| Formula | Symmetry | Case | Functional | Result | measured |
|---|---|---|---|---|---|
| PdHfO₃ | R-3 | uniaxial [0001] strain of +1% | PBE | calculated band gap 0.00 eV | - |
| MgLa₆Al | P4/mmm | uniaxial [001] strain of +3% | PBEsol | average DOS within approximately ±0.2 eV of the Fermi level 1.323 states/eV per atom; strain-induced change in total energy 3.606 meV per atom; uniaxial stress (tension positive) 1.254 GPa | - |
| CdZn2Te3 | P63mc | - | Stillinger-Weber (force field) | average volume per atom 30.1 Å³/atom | - |
| Li₂PbNAs | P4/mmm | - | PET-OMAD-S (machine-learned potential) | stiffness matrix element C44 18.01 GPa | - |
| HfVO4 | P4/mmm | - | LAK | calculated band gap 0.00 eV | - |
| Rb₃SbSe₄ | I-42m | - | PET-OMat-S (machine-learned potential) | B_0 12 GPa | - |
| In₃P₂As | Imm2 | - | PBEsol | density 5.064 g cm⁻³; average nearest-neighbor distance ⟨d_NN⟩ 2.559 Å; a 4.207 Å; lattice constant b 12.62 Å; c-axis lattice parameter 5.947 Å; avg. NN distance at the In site (4 neighbors) 2.576 Å | - |
| scandium aluminate (ScAlO₃) | C2/m | uniaxial [100] strain of -1.5% | PBEsol | average volume per atom 11.1 Å³/atom | unstrained ScAlO3 (Pnma): volume 9.30 Å³/atom (diffraction) |
| ordered Ga₀.₅Al₀.₅P | P3m1 | uniaxial [0001] strain of +1% | GFN1-xTB (tight binding) | average volume per atom 22.1 Å³/atom | - |
| Ta4Co7Ge6 | Im-3m | - | LDA | calculated band gap 0.00 eV | - |
| ordered GeS₀.₅Te₀.₅ | Cm | uniaxial [100] strain of +2.4% | HSE06 | calculated band gap 0.74 eV | - |
| TiIrCoAl | P4mm | - | PBEsol | average DOS within approximately ±0.2 eV of the Fermi level 0.590 states/eV per atom; free-carrier plasma energy averaged over all directions 2.951 eV; in-plane Drude plasma frequency 3.388 eV; direction-averaged resistivity scaling figure of merit (ρ_0λ) 17.17 10⁻¹⁶ Ω m²; resistivity–mean free path product in the basal plane 12.99 10⁻¹⁶ Ω m² | - |
| vanadium(III) oxide (V₂O₃) | R-3m | - | PBE | average DOS within approximately ±0.2 eV of the Fermi level 0.450 states/eV per atom | - |
| ordered Mg₀.₄Cd₀.₆S₀.₈Te₀.₂ | I-4m2 | - | r2SCAN | formation energy per atom -1.06 eV atom⁻¹ | - |
| YAl₃Ga₂N₆ | P3m1 | - | HSE06 | calculated E_g^dir 2.231 eV | - |
| FePd3Cu3Al | P-4m2 | +0.8% biaxial strain in the (001) plane | EAM (force field) | strain-induced change in total energy 0.437 meV per atom; mean in-plane stress σ_∥ (positive = tensile) 0.620 GPa | - |